Calculated properties

high-temperature tetragonal NiLa₂O₄, uniaxially strained by +1.5% along [001]; r²SCAN (remark: not the ground state); magnetization M: 0.28 Bohr magnetons per atom
Gd-Pt-Au-In compound Gd₃Pt₂AuIn₃ [P6̄2m]; PBEsol+U; magnetization M: 2.41 Bohr magnetons per atom
Fe-Ir-Au compound Fe₂Ir₄Au₃ [C2/m]; GGA-PBEsol; magnetization M: 0.73 Bohr magnetons per atom
VSeS [Pm], in the TaSeS lattice; rev-vdW-DF2; magnetization M: 0.27 Bohr magnetons per atom
iron nickel selenide (FeNi₂Se₄) [C2/m], spiral magnetic structure, 120° turn angle; GGA-PBEsol; magnetization M: 0.00 Bohr magnetons per atom
Co-Zn-Ga compound Co₉ZnGa₂ [P4/mmm], -3% biaxial strain parallel to (001); r²SCAN; magnetization M: 1.14 Bohr magnetons per atom
neptunium chloride (NpCl₃) [P6₃/m]; r²SCAN; magnetization M: 1.00 Bohr magnetons per atom
manganese cobalt germanide (MnCoGe) [P6̄2m]; LDA (VWN); magnetization M: 1.23 Bohr magnetons per atom [lab value: MnCoGe (Pnma): saturation moment per atom = 1.29 μB (polycrystal, 2 K, magnetometry to 7 T)]